Relaxed structures from a DFT study of Ir on Ba's site in BaTiO3 (P4mm)

They can include metastable forms and reference structures, such as a clean host or a free molecule. Learned potentials proposed many of the starting structures, and made any amorphous part.

A periodic cell (Ba25IrO78Ti26, charge +1), relaxed in r2SCAN:
130
Lattice="11.9159 3.972 0 0 11.9159 -4.1134 3.972 0 12.3402" pbc="T T T"
O 5.966 13.887 -4.016
Ti 5.932 9.927 -2.169
Ti 9.921 9.93 -2.16
O 1.989 7.963 -2.056
O 3.96 9.928 -2.084
Ti 1.88 9.99 -2.108
O 9.971 11.941 -2.06
O 8.044 13.899 -2.098
Ti 9.979 13.944 -2.113
O 0.02 5.94 -2.013
O 5.994 7.931 -2.009
O 7.964 9.939 -2.013
O 2.011 11.929 -1.953
O 5.98 11.913 -2.013
O 11.942 13.884 -1.839
Ba 7.961 11.913 -0.051
Ba 3.975 3.971 -0.018
Ba 8.003 3.96 -0.017
Ba 3.975 7.942 -0.044
Ba 7.953 7.936 -0.035
Ba 11.918 7.938 -0.017
Ba 3.98 11.915 -0.035
Ba 11.925 11.888 -0.009
O 1.994 2.003 0.1
O 5.981 5.944 0.094
O 1.995 5.963 0.1
O 9.943 5.973 0.096
O 2.014 9.93 0.101
O 5.952 9.926 0.092
O 9.942 9.936 0.09
O 9.929 13.904 0.091
Ti 1.913 1.942 1.905
Ti 5.913 1.978 1.934
Ti 2.001 5.926 1.943
Ti 5.998 5.942 1.931
Ti 9.988 5.893 1.898
Ti 1.993 9.912 1.949
Ti 5.968 9.913 1.933
Ti 9.934 9.889 1.933
Ti 9.936 13.885 1.943
O 4.005 1.98 2.088
O 1.994 3.972 2.098
O 5.988 3.958 2.096
O 3.986 5.948 2.096
O 7.955 5.953 2.088
O 11.929 5.991 2.132
O 2.001 7.949 2.104
O 5.974 7.939 2.094
O 9.948 7.958 2.092
O 3.988 9.93 2.109
O 7.955 9.926 2.084
O 11.927 9.934 2.106
O 5.975 11.914 2.092
O 9.931 11.924 2.1
O 11.922 13.897 2.089
O 9.941 3.992 2.157
Ba 3.986 7.906 4.041
Ba 7.993 7.908 4.049
Ba 3.975 3.95 4.062
Ba 7.954 3.967 4.077
Ba 11.917 3.999 4.111
Ba 11.924 7.936 4.081
Ba 3.979 11.905 4.069
Ba 7.965 11.916 4.054
Ba 11.903 11.892 4.055
O 1.994 1.989 4.248
O 5.988 1.98 4.215
O 5.974 5.95 4.232
O 6.007 9.93 4.213
O 9.923 9.925 4.25
O 13.911 9.925 4.239
O 13.878 13.905 4.218
O 9.943 5.962 4.254
O 9.944 13.885 4.251
Ti 6.06 9.84 6.034
Ti 13.819 13.814 6.043
Ti 5.966 1.954 6.054
Ti 5.982 5.904 6.065
Ti 9.934 5.947 6.079
Ti 13.909 5.932 6.072
O 3.988 9.796 6.133
Ti 9.988 9.922 6.088
Ti 13.926 9.88 6.072
Ti 9.846 13.879 6.096
O 3.994 1.981 6.219
O 7.951 1.989 6.219
O 5.962 3.97 6.224
O 9.943 3.964 6.231
O 13.906 3.968 6.219
O 7.951 5.944 6.23
O 3.981 5.972 6.214
O 11.929 5.968 6.242
O 13.918 7.949 6.238
O 6.006 7.951 6.231
O 9.912 7.955 6.241
O 11.915 9.915 6.22
O 9.967 11.911 6.238
O 13.879 11.918 6.239
O 7.91 9.99 6.26
O 11.978 13.951 6.259
O 5.63 11.869 6.381
Ir 3.983 11.173 7.509
Ba 7.937 3.943 8.209
Ba 3.981 3.959 8.191
Ba 11.895 3.964 8.184
Ba 3.982 7.883 8.221
Ba 7.96 7.925 8.225
Ba 11.925 7.92 8.218
Ba 7.878 11.906 8.217
Ba 11.911 11.901 8.223
O 5.975 5.942 8.343
O 9.945 9.932 8.332
O 13.904 9.916 8.337
O 5.649 10.093 8.317
O 14.238 14.07 8.319
O 5.971 1.934 8.394
O 9.935 5.946 8.355
O 13.917 5.905 8.383
Ti 5.855 2.019 10.237
Ti 9.923 5.93 10.2
Ti 5.955 5.968 10.184
Ti 13.937 5.981 10.23
O 7.948 1.899 10.349
O 3.986 2.124 10.299
O 5.998 3.967 10.345
O 9.918 3.95 10.345
O 11.975 5.863 10.339
O 7.966 5.962 10.338
O 13.892 7.939 10.335
O 14.256 3.93 10.497

A periodic cell (Ba25IrO78Ti26, charge +3), relaxed in r2SCAN:
130
Lattice="11.9159 3.972 0 0 11.9159 -4.1134 3.972 0 12.3402" pbc="T T T"
Ti 1.914 10.01 -2.152
Ti 9.896 10.022 -2.166
Ti 5.904 9.922 -2.145
O 9.955 11.921 -2.099
O 8.058 13.913 -2.114
Ti 9.999 14.067 -2.076
O 1.985 7.886 -1.972
O 5.956 7.912 -2.009
O 3.996 9.917 -1.983
O 7.97 9.911 -2.009
O 11.917 9.901 -1.998
O 2.018 11.909 -1.972
O 5.98 11.915 -1.997
O 11.939 13.862 -1.894
Ba 7.945 11.926 -0.056
Ba 3.965 3.969 0.001
Ba 7.919 3.965 -0.007
Ba 3.955 7.931 -0.02
Ba 11.9 7.911 0.003
Ba 7.92 7.958 -0.017
Ba 3.973 11.9 -0.015
Ba 11.92 11.901 -0.004
O 5.942 1.968 0.115
O 10.312 5.425 0.087
O 1.972 5.917 0.116
O 5.949 5.953 0.117
O 1.991 9.924 0.141
O 5.967 9.906 0.118
O 9.916 9.94 0.1
O 9.922 13.88 0.099
O 1.988 2.054 0.163
Ti 5.915 1.978 1.95
Ti 5.996 5.941 1.947
Ti 5.959 9.907 1.946
Ti 9.932 9.942 1.932
Ti 9.922 13.906 1.947
Ti 1.942 1.955 1.957
Ti 2.004 5.905 1.958
O 7.981 5.921 2.019
O 9.931 7.833 1.989
Ti 1.988 9.867 1.965
O 3.997 1.978 2.12
O 1.982 3.981 2.149
O 5.967 3.962 2.106
Ti 10.035 5.903 2.055
O 3.956 5.951 2.111
O 1.964 7.944 2.107
O 5.963 7.935 2.129
O 3.971 9.915 2.117
O 7.933 9.901 2.115
O 11.876 9.904 2.112
O 5.954 11.915 2.094
O 9.905 11.894 2.102
O 11.879 13.898 2.117
O 11.936 5.974 2.221
O 9.938 3.968 2.336
Ba 3.95 11.901 4.03
Ba 3.971 3.952 4.081
Ba 7.913 3.97 4.109
Ba 3.987 7.904 4.066
Ba 7.941 7.939 4.078
Ba 11.92 7.956 4.11
Ba 7.95 11.894 4.061
Ba 11.879 11.87 4.057
O 5.978 1.982 4.226
Ba 11.959 3.971 4.153
O 5.963 5.952 4.25
O 9.915 5.983 4.202
O 9.897 9.902 4.243
O 13.871 13.856 4.208
O 1.996 1.985 4.262
O 5.897 10.014 4.325
O 13.895 9.954 4.263
O 9.906 13.889 4.256
Ti 13.789 13.776 6.013
Ti 5.953 1.934 6.056
Ti 5.954 5.89 6.093
Ti 13.905 5.917 6.086
Ti 9.919 5.967 6.072
Ti 9.967 9.939 6.086
Ti 13.935 9.858 6.097
Ti 9.891 13.881 6.09
O 3.977 1.997 6.232
O 7.928 1.987 6.236
O 5.943 3.982 6.249
O 9.903 3.976 6.21
O 3.956 5.965 6.24
O 7.917 5.977 6.23
O 11.876 5.978 6.222
O 5.874 8.003 6.235
O 9.873 7.963 6.238
O 13.887 7.972 6.229
Ti 5.976 9.855 6.158
O 11.878 9.948 6.229
O 9.92 11.915 6.233
O 13.885 3.992 6.251
O 7.835 10.045 6.26
O 3.863 10.142 6.327
O 13.918 11.961 6.293
O 11.918 13.906 6.26
O 5.428 11.901 6.751
Ba 3.974 3.978 8.203
Ba 7.913 3.957 8.207
Ba 11.859 3.965 8.175
Ba 7.924 7.938 8.224
Ba 3.953 7.993 8.238
Ba 11.864 7.965 8.193
Ba 11.872 11.898 8.236
O 9.917 5.934 8.347
O 13.873 5.987 8.314
O 9.912 9.936 8.35
O 13.895 9.904 8.337
Ba 7.895 11.902 8.267
O 14.28 14.432 8.31
O 5.908 1.87 8.449
O 5.939 5.957 8.35
O 5.954 9.846 8.396
Ti 13.785 6.069 10.127
Ti 5.889 6.032 10.202
Ti 9.842 5.951 10.187
Ti 5.965 2.039 10.277
O 5.88 3.874 10.344
O 9.891 3.924 10.346
O 13.911 3.962 10.3
O 7.945 5.91 10.338
O 3.88 1.757 10.44
O 7.867 1.864 10.373
O 11.935 5.915 10.371
O 13.93 7.882 10.386
Ir 15.451 3.968 11.472

A periodic cell (Ba25IrO78Ti26, charge -1), relaxed in r2SCAN:
130
Lattice="11.9159 3.972 0 0 11.9159 -4.1134 3.972 0 12.3402" pbc="T T T"
Ti 5.926 9.912 -2.167
Ti 9.909 9.942 -2.171
Ti 1.906 9.957 -2.226
Ti 9.951 13.95 -2.233
O 1.97 7.927 -2.023
O 5.957 7.932 -2.019
O 3.981 9.924 -2.017
O 7.942 9.921 -2.023
O 11.904 9.91 -2.014
O 2.003 11.913 -2.001
O 5.961 11.911 -2.016
O 9.924 11.897 -2.023
O 7.938 13.907 -2.019
O 11.902 13.864 -2.004
Ba 3.943 7.936 -0.06
Ba 3.956 11.911 -0.084
Ba 7.951 11.924 -0.062
Ba 3.964 3.971 -0.025
Ba 7.944 3.967 -0.013
Ba 7.934 7.944 -0.037
Ba 11.901 7.939 -0.006
Ba 11.888 11.897 -0.048
O 2.026 2.034 0.092
O 5.956 1.984 0.096
O 1.973 5.962 0.103
O 5.949 5.964 0.103
O 9.865 6.01 0.097
O 1.95 9.913 0.082
O 5.966 9.914 0.071
O 9.915 9.928 0.109
O 9.923 13.905 0.128
Ti 1.91 1.922 1.888
Ti 5.945 1.982 1.945
Ti 1.976 5.923 1.946
Ti 9.956 5.907 1.887
Ti 5.963 5.957 1.945
Ti 1.936 9.889 1.901
Ti 5.956 9.913 1.9
O 3.974 9.897 2.027
Ti 9.912 9.909 1.953
O 5.981 11.914 2.031
Ti 9.909 13.896 1.954
O 3.98 1.983 2.095
O 1.973 3.996 2.092
O 5.945 3.983 2.094
O 9.887 3.973 2.111
O 3.961 5.979 2.098
O 7.928 5.962 2.101
O 11.906 5.994 2.111
O 1.967 7.962 2.102
O 5.958 7.954 2.101
O 9.919 7.958 2.105
O 7.929 9.927 2.103
O 11.904 9.945 2.104
O 9.908 11.922 2.112
O 11.913 13.894 2.106
Ba 3.951 11.911 3.716
Ba 3.95 3.969 4.049
Ba 11.888 3.963 4.035
Ba 7.94 3.981 4.065
Ba 7.931 7.941 4.076
Ba 11.887 7.949 4.068
Ba 3.957 7.957 4.068
Ba 7.913 11.911 4.074
Ba 11.898 11.911 4.081
O 1.95 1.997 4.189
O 5.967 2.001 4.189
O 5.942 5.957 4.222
O 9.922 5.95 4.238
O 9.915 9.93 4.223
O 13.892 9.931 4.218
O 9.921 13.899 4.226
O 5.912 9.963 4.271
O 13.924 13.93 4.262
Ti 5.958 2.013 6.017
Ti 13.854 5.963 6.007
O 3.966 2.016 6.14
O 13.853 3.98 6.143
Ti 5.932 5.975 6.066
Ti 9.902 5.95 6.067
Ti 5.937 9.936 6.122
Ti 9.899 9.925 6.072
Ti 13.883 9.916 6.062
Ti 9.884 13.895 6.073
Ti 13.854 13.871 6.112
O 7.928 1.995 6.218
O 5.953 3.96 6.212
O 9.93 3.969 6.231
O 3.961 5.946 6.215
O 7.933 5.948 6.218
O 11.914 5.962 6.216
O 5.948 7.928 6.21
O 9.926 7.935 6.22
O 13.885 7.94 6.209
O 7.95 9.905 6.213
O 11.912 9.924 6.211
O 9.922 11.912 6.219
O 13.892 11.911 6.209
O 11.924 13.901 6.207
O 3.962 9.869 6.369
O 6.083 11.908 6.37
Ir 4.029 11.924 6.528
Ba 3.958 3.951 8.189
Ba 7.915 3.957 8.203
Ba 11.917 3.965 8.188
Ba 3.956 7.944 8.219
Ba 7.934 7.929 8.203
Ba 11.908 7.934 8.194
Ba 7.934 11.91 8.238
Ba 11.891 11.901 8.204
O 5.942 5.944 8.324
O 9.925 5.943 8.336
O 6 9.869 8.319
O 9.923 9.917 8.325
O 13.894 9.918 8.321
O 13.837 13.843 8.316
O 5.908 1.942 8.387
O 13.925 5.919 8.379
Ti 5.92 1.964 10.243
Ti 5.931 5.949 10.174
Ti 9.908 5.94 10.178
Ti 13.869 5.974 10.225
O 7.96 1.997 10.325
O 5.956 3.976 10.325
O 9.936 3.971 10.334
O 7.944 5.949 10.322
O 11.915 5.946 10.322
O 13.883 7.936 10.322
O 3.955 2.062 10.483
O 13.884 3.968 10.487

A periodic cell (Ba25IrO78Ti26, atomic moments summing to 0.9 μB), relaxed in r2SCAN:
130
Lattice="11.9159 3.972 0 0 11.9159 -4.1134 3.972 0 12.3402" pbc="T T T"
Ti 5.909 9.914 -2.173
Ti 1.895 9.968 -2.229
Ti 9.892 9.976 -2.177
Ti 9.943 13.957 -2.239
O 1.963 7.922 -2.023
O 5.956 7.928 -2.02
O 3.975 9.919 -2.022
O 7.937 9.924 -2.028
O 11.9 9.906 -2.015
O 1.995 11.911 -2.01
O 5.949 11.908 -2.026
O 9.92 11.896 -2.027
O 7.933 13.9 -2.026
O 11.896 13.862 -2.009
Ba 3.938 7.939 -0.055
Ba 3.948 11.905 -0.087
Ba 7.939 11.923 -0.062
Ba 3.962 3.975 -0.018
Ba 7.945 3.967 -0.029
Ba 7.919 7.951 -0.033
Ba 11.89 7.951 0
Ba 11.88 11.903 -0.042
O 2.017 2.029 0.088
O 5.948 1.98 0.086
O 1.966 5.961 0.098
O 5.946 5.96 0.095
O 9.857 6.008 0.089
O 1.946 9.917 0.081
O 5.955 9.919 0.077
O 9.904 9.933 0.106
O 9.914 13.904 0.128
Ti 1.906 1.923 1.884
Ti 5.936 1.975 1.933
Ti 1.971 5.919 1.94
Ti 5.964 5.947 1.935
Ti 9.954 5.905 1.879
Ti 1.932 9.885 1.9
Ti 5.945 9.905 1.904
Ti 9.902 9.908 1.949
O 3.966 9.907 2.04
Ti 9.899 13.892 1.952
O 3.972 1.979 2.087
O 1.964 3.992 2.089
O 5.944 3.976 2.086
O 9.883 3.972 2.099
O 3.955 5.97 2.093
O 7.92 5.957 2.095
O 11.898 5.989 2.105
O 1.963 7.961 2.097
O 5.949 7.95 2.096
O 9.912 7.957 2.099
O 7.918 9.929 2.104
O 11.896 9.946 2.102
O 5.962 11.918 2.051
O 9.898 11.924 2.111
O 11.908 13.896 2.105
Ba 3.941 11.903 3.763
Ba 3.942 3.954 4.037
Ba 11.879 3.959 4.036
Ba 7.937 3.968 4.056
Ba 3.952 7.935 4.054
Ba 7.937 7.923 4.061
Ba 11.882 7.94 4.06
Ba 7.904 11.908 4.077
Ba 11.885 11.902 4.066
O 1.945 1.988 4.193
O 5.955 1.993 4.193
O 5.938 5.945 4.221
O 9.917 5.945 4.236
O 9.905 9.927 4.223
O 13.885 9.925 4.22
O 9.912 13.898 4.231
O 5.903 9.944 4.269
O 13.92 13.917 4.263
Ti 5.945 1.987 6.017
Ti 13.848 5.947 6.009
Ti 5.93 5.921 6.056
Ti 9.896 5.942 6.061
Ti 5.97 9.845 6.108
Ti 9.916 9.921 6.066
Ti 13.884 9.884 6.057
Ti 13.835 13.807 6.102
Ti 9.872 13.896 6.073
O 3.96 2.007 6.156
O 7.917 1.996 6.222
O 5.94 3.963 6.212
O 9.923 3.971 6.23
O 13.857 3.982 6.158
O 3.955 5.948 6.21
O 7.922 5.947 6.214
O 11.91 5.964 6.216
O 5.944 7.929 6.208
O 9.913 7.939 6.215
O 13.882 7.946 6.208
O 7.926 9.914 6.211
O 11.902 9.926 6.206
O 9.915 11.912 6.216
O 13.889 11.911 6.208
O 11.928 13.911 6.206
O 5.983 11.902 6.333
O 3.965 9.886 6.378
Ir 4.019 11.94 6.671
Ba 3.947 3.96 8.188
Ba 7.915 3.961 8.195
Ba 11.907 3.964 8.187
Ba 3.952 7.944 8.212
Ba 7.934 7.921 8.204
Ba 11.889 7.94 8.187
Ba 7.913 11.907 8.216
Ba 11.873 11.899 8.204
O 5.935 5.944 8.331
O 9.919 5.942 8.338
O 5.995 9.867 8.318
O 9.91 9.917 8.319
O 13.885 9.923 8.318
O 13.83 13.844 8.31
O 5.89 1.951 8.4
O 13.92 5.93 8.38
Ti 5.926 2.04 10.243
Ti 9.881 5.942 10.179
Ti 5.914 5.984 10.177
Ti 13.835 6.04 10.219
O 7.941 1.988 10.327
O 5.96 3.968 10.33
O 9.925 3.966 10.333
O 7.939 5.948 10.322
O 11.918 5.933 10.323
O 13.868 7.94 10.321
O 3.948 2.08 10.496
O 13.974 3.969 10.456

A periodic cell (Ba25IrO78Ti26, charge +2, atomic moments summing to 0.9 μB), relaxed in r2SCAN:
130
Lattice="11.9159 3.972 0 0 11.9159 -4.1134 3.972 0 12.3402" pbc="T T T"
O 5.972 13.887 -4.018
Ti 5.922 9.922 -2.167
Ti 9.901 9.955 -2.158
O 1.991 7.964 -2.053
O 3.966 9.928 -2.08
O 9.985 11.931 -2.056
O 8.079 13.898 -2.103
O 0.033 5.933 -2.008
O 5.995 7.933 -2.007
O 7.978 9.944 -2.012
Ti 1.874 9.988 -2.041
O 5.985 11.913 -2.013
Ti 9.974 13.946 -2.042
O 2.014 11.932 -1.938
O 11.954 13.885 -1.792
Ba 3.976 3.975 -0.014
Ba 8.014 3.955 -0.011
Ba 3.98 7.929 -0.037
Ba 7.944 7.934 -0.035
Ba 11.912 7.948 -0.007
Ba 3.985 11.913 -0.025
Ba 7.953 11.908 -0.042
Ba 11.921 11.878 0.013
O 1.989 1.995 0.111
O 5.985 5.938 0.104
O 1.995 5.963 0.108
O 9.947 5.967 0.107
O 2.023 9.929 0.088
O 5.952 9.923 0.098
O 9.937 9.937 0.099
O 9.923 13.908 0.077
Ti 1.897 1.939 1.918
Ti 5.905 1.972 1.935
Ti 6.005 5.93 1.938
Ti 9.984 5.891 1.909
Ti 5.97 9.897 1.936
Ti 9.929 9.883 1.942
Ti 2.002 5.914 1.951
Ti 1.995 9.893 1.956
Ti 9.935 13.885 1.956
O 4.021 1.98 2.087
O 1.993 3.976 2.102
O 5.999 3.957 2.097
O 3.98 5.948 2.102
O 7.958 5.955 2.096
O 11.929 5.993 2.14
O 5.968 7.941 2.097
O 1.999 7.963 2.107
O 9.944 7.967 2.098
O 3.985 9.929 2.109
O 7.949 9.93 2.087
O 11.921 9.939 2.115
O 5.977 11.924 2.092
O 9.925 11.946 2.102
O 11.923 13.904 2.085
O 9.948 3.997 2.171
Ba 3.989 7.887 4.039
Ba 3.984 11.914 4.044
Ba 3.979 3.944 4.062
Ba 7.955 3.967 4.089
Ba 11.918 4.004 4.138
Ba 7.994 7.905 4.053
Ba 11.92 7.937 4.095
Ba 7.97 11.916 4.054
Ba 11.891 11.887 4.055
O 5.993 1.983 4.212
O 5.973 5.948 4.234
O 5.995 9.93 4.208
O 13.911 9.923 4.238
O 13.89 13.904 4.199
O 1.996 1.995 4.253
O 9.943 5.967 4.266
O 9.912 9.932 4.257
O 9.942 13.891 4.251
Ti 5.968 1.938 6.047
Ti 6.067 9.8 6.015
Ti 13.816 13.772 6.013
Ti 5.99 5.882 6.066
Ti 13.903 5.916 6.076
Ti 9.931 5.954 6.093
Ti 10.013 9.925 6.098
Ti 13.953 9.857 6.073
Ti 9.83 13.874 6.103
O 3.996 1.99 6.218
O 7.951 2 6.222
O 5.962 3.981 6.227
O 9.942 3.973 6.234
O 13.909 3.977 6.219
O 7.943 5.95 6.233
O 3.974 5.972 6.215
O 11.93 5.975 6.248
O 5.996 7.955 6.234
O 13.917 7.958 6.241
O 3.987 9.803 6.166
O 11.908 9.919 6.224
O 9.972 11.922 6.244
O 13.884 11.923 6.233
O 9.898 7.963 6.25
O 7.883 10.014 6.278
O 12.011 13.971 6.271
O 5.538 11.867 6.418
Ir 3.98 11.195 7.511
Ba 3.98 3.964 8.191
Ba 7.938 3.951 8.212
Ba 11.89 3.97 8.192
Ba 3.979 7.864 8.232
Ba 7.958 7.923 8.234
Ba 11.922 7.921 8.222
Ba 7.869 11.9 8.231
Ba 11.91 11.903 8.228
O 9.944 9.932 8.335
O 13.907 9.919 8.339
O 5.555 10.124 8.347
O 5.967 1.925 8.414
O 5.976 5.945 8.351
O 9.933 5.949 8.36
O 13.926 5.9 8.391
O 14.34 14.099 8.353
Ti 5.85 2.062 10.248
Ti 9.919 5.92 10.206
Ti 5.94 5.989 10.193
Ti 13.936 6.027 10.233
O 3.984 2.144 10.312
O 9.916 3.949 10.349
O 11.984 5.857 10.349
O 7.971 5.964 10.343
O 13.888 7.935 10.338
O 7.945 1.896 10.355
O 6.005 3.958 10.352
O 14.35 3.928 10.526

A periodic cell (Ba25IrO78Ti26, charge +5), relaxed in r2SCAN with forces of up to 0.15 eV/Å left:
130
Lattice="11.9159 3.972 0 0 11.9159 -4.1134 3.972 0 12.3402" pbc="T T T"
Ti 5.886 9.949 -2.162
O 3.941 9.923 -2.077
Ti 9.853 9.961 -2.128
O 8.057 13.9 -2.088
O 0.023 5.93 -1.989
O 5.994 7.899 -2.018
O 1.975 7.968 -2.04
O 7.954 9.931 -2.001
O 5.965 11.908 -2.012
O 9.958 11.924 -2.036
Ti 1.862 9.971 -1.871
O 1.998 11.919 -1.937
Ti 9.949 13.942 -1.932
O 11.927 13.877 -1.798
Ba 7.987 3.935 0.02
Ba 3.948 3.953 -0.006
Ba 3.958 7.932 -0.015
Ba 11.903 7.925 0.015
Ba 7.913 7.951 -0.022
Ba 3.975 11.918 -0.011
Ba 7.92 11.909 -0.023
Ba 11.894 11.87 0.045
O 1.974 2.023 0.134
O 5.96 1.985 0.098
O 1.977 5.948 0.111
O 5.976 5.934 0.072
O 2.001 9.927 0.053
O 5.938 9.906 0.096
O 9.917 9.918 0.106
O 9.899 13.918 0.06
O 11.546 4.719 0.205
Ti 5.881 1.98 1.941
Ti 5.945 5.928 1.934
Ti 5.953 9.889 1.935
Ti 9.907 9.926 1.941
Ti 1.884 1.917 1.955
Ti 1.972 5.886 1.96
O 8.01 5.943 2.024
O 9.926 7.871 2.026
Ti 1.974 9.876 2.022
Ti 9.888 13.928 2.009
O 4.003 1.984 2.094
O 1.986 3.996 2.119
O 5.989 3.972 2.099
O 9.948 4.01 2.128
O 3.997 5.954 2.087
O 5.965 7.929 2.095
O 1.981 7.978 2.095
O 3.953 9.927 2.1
O 7.928 9.907 2.098
O 11.895 9.915 2.113
O 5.96 11.925 2.09
O 9.905 11.901 2.093
O 11.906 13.896 2.083
O 11.91 6.018 2.2
Ti 9.921 5.952 2.391
Ba 3.98 11.908 4.034
Ba 3.962 3.947 4.07
Ba 7.89 3.954 4.14
Ba 3.979 7.899 4.057
Ba 7.929 7.947 4.101
Ba 11.925 7.978 4.141
Ba 7.944 11.918 4.055
Ba 11.866 11.875 4.051
O 1.978 1.998 4.234
O 5.972 1.985 4.219
Ba 11.908 3.991 4.198
O 5.973 5.967 4.241
O 9.887 5.971 4.189
O 5.955 9.957 4.223
O 13.9 9.952 4.237
O 9.913 13.889 4.219
O 13.856 13.903 4.162
O 9.893 9.908 4.264
Ti 6.057 9.846 6.033
Ti 13.748 13.797 5.989
Ti 5.926 1.933 6.055
Ti 5.954 5.893 6.078
Ti 13.889 5.92 6.059
Ti 13.932 9.872 6.073
Ti 9.99 9.969 6.1
Ti 9.809 13.892 6.089
O 3.98 1.995 6.212
O 7.946 1.991 6.223
O 5.948 3.999 6.23
O 9.911 3.954 6.228
O 13.888 3.991 6.207
O 3.961 5.989 6.22
O 7.935 5.971 6.247
O 11.877 5.98 6.22
O 13.893 7.981 6.221
O 3.917 9.897 6.181
O 11.89 9.938 6.233
O 9.941 11.917 6.231
O 13.878 11.96 6.247
O 11.945 13.951 6.243
Ti 9.901 6.012 6.327
O 9.884 7.935 6.253
O 5.934 8.007 6.269
O 7.87 10.011 6.281
O 5.533 11.862 6.468
Ir 3.948 11.218 7.579
Ba 3.971 3.99 8.174
Ba 7.893 3.954 8.23
Ba 11.861 3.961 8.197
Ba 11.897 7.969 8.23
Ba 7.852 11.917 8.246
Ba 11.892 11.917 8.238
O 13.885 5.937 8.259
O 9.932 5.951 8.291
Ba 3.943 7.866 8.26
Ba 7.907 7.949 8.265
O 9.921 9.935 8.342
O 5.44 10.175 8.28
O 14.335 14.128 8.323
O 5.947 1.93 8.402
O 5.955 5.955 8.368
O 13.89 9.913 8.372
Ti 13.92 6.011 10.042
Ti 5.833 2.078 10.236
Ti 5.867 5.99 10.209
O 7.918 1.9 10.349
O 3.944 2.122 10.286
O 9.912 3.953 10.326
Ti 9.849 5.942 10.28
O 8 5.956 10.339
O 5.979 3.959 10.35
O 12.075 5.828 10.42
O 13.881 7.884 10.381
O 14.222 3.915 10.489

A periodic cell (Ba25IrO78Ti26, charge +4, atomic moments summing to 0.9 μB), relaxed in r2SCAN with forces of up to 0.11 eV/Å left:
130
Lattice="11.9159 3.972 0 0 11.9159 -4.1134 3.972 0 12.3402" pbc="T T T"
Ti 5.892 9.946 -2.159
O 3.937 9.922 -2.077
Ti 9.859 9.99 -2.128
O 8.051 13.888 -2.076
O 0.027 5.92 -1.987
O 5.992 7.898 -2.015
O 1.968 7.972 -2.043
O 7.951 9.92 -2.001
O 5.966 11.903 -2.007
O 9.957 11.886 -2.027
Ti 9.953 14.02 -2.008
Ti 1.852 9.979 -1.915
O 2.001 11.922 -1.922
O 11.912 13.88 -1.789
Ba 3.955 3.947 -0.007
Ba 7.992 3.936 0.011
Ba 3.952 7.936 -0.022
Ba 7.92 7.95 -0.026
Ba 11.904 7.903 0.009
Ba 3.974 11.911 -0.012
Ba 7.931 11.914 -0.03
Ba 11.89 11.874 0.033
O 1.998 2.033 0.148
O 5.967 1.983 0.109
O 1.98 5.946 0.108
O 5.979 5.936 0.07
O 1.994 9.925 0.061
O 5.94 9.903 0.096
O 9.921 9.91 0.104
O 9.901 13.904 0.106
O 11.457 4.793 0.159
Ti 5.891 1.977 1.947
Ti 5.956 5.926 1.93
Ti 5.956 9.886 1.935
Ti 9.914 9.921 1.94
Ti 1.893 1.921 1.951
Ti 1.977 5.888 1.955
O 8.016 5.942 2.017
O 9.926 7.873 2.031
Ti 1.972 9.876 2.001
Ti 9.892 13.917 1.98
O 4.011 1.985 2.109
O 1.989 3.995 2.125
O 5.996 3.973 2.103
O 3.998 5.949 2.085
O 5.971 7.923 2.095
O 1.983 7.968 2.094
O 3.961 9.92 2.099
O 7.931 9.903 2.098
O 11.897 9.912 2.112
O 5.963 11.92 2.091
O 9.908 11.893 2.104
O 11.911 13.893 2.093
O 9.916 3.995 2.228
O 11.908 6.012 2.212
Ti 9.937 5.955 2.396
Ba 3.981 11.897 4.04
Ba 3.969 3.95 4.075
Ba 7.896 3.953 4.149
Ba 3.979 7.897 4.057
Ba 7.932 7.946 4.11
Ba 11.931 7.974 4.146
Ba 7.953 11.913 4.06
Ba 11.873 11.873 4.055
O 1.982 1.998 4.245
O 5.975 1.983 4.23
Ba 11.913 3.989 4.203
O 5.978 5.967 4.243
O 9.889 5.99 4.193
O 13.903 9.946 4.24
O 5.963 9.95 4.218
O 9.92 13.886 4.242
O 13.862 13.889 4.174
O 9.896 9.9 4.268
Ti 6.043 9.859 6.033
Ti 13.767 13.791 5.999
Ti 5.937 1.929 6.068
Ti 5.957 5.897 6.084
Ti 13.899 5.923 6.068
Ti 13.936 9.876 6.076
Ti 9.992 9.957 6.107
Ti 9.817 13.883 6.094
O 3.981 1.991 6.218
O 7.942 1.991 6.235
O 5.947 4.002 6.236
O 9.913 3.968 6.235
O 13.889 3.983 6.211
O 3.965 5.987 6.222
O 11.876 5.978 6.224
O 13.897 7.973 6.225
O 3.926 9.892 6.187
O 11.891 9.929 6.238
O 9.945 11.91 6.24
O 13.877 11.938 6.248
O 11.953 13.945 6.249
O 7.935 5.971 6.251
Ti 9.909 5.997 6.332
O 9.882 7.938 6.264
O 5.937 8.01 6.27
O 7.867 10.01 6.282
O 5.561 11.885 6.443
Ir 3.94 11.242 7.579
Ba 7.897 3.946 8.235
Ba 11.866 3.949 8.199
Ba 3.972 3.99 8.18
Ba 11.903 7.968 8.237
Ba 7.849 11.918 8.242
Ba 11.898 11.918 8.238
O 13.878 5.935 8.258
O 9.934 5.95 8.292
Ba 3.942 7.886 8.256
Ba 7.904 7.951 8.265
O 9.921 9.932 8.345
O 5.451 10.206 8.316
O 5.961 1.927 8.393
O 5.957 5.955 8.365
O 13.895 9.903 8.367
O 14.267 14.118 8.359
Ti 13.922 6.001 10.045
Ti 5.836 2.049 10.228
O 3.958 2.118 10.242
Ti 5.866 5.975 10.208
O 7.93 1.9 10.35
O 9.916 3.956 10.334
Ti 9.855 5.939 10.273
O 8.005 5.955 10.34
O 5.985 3.959 10.351
O 12.064 5.821 10.412
O 13.885 7.853 10.396
O 14.212 3.899 10.466
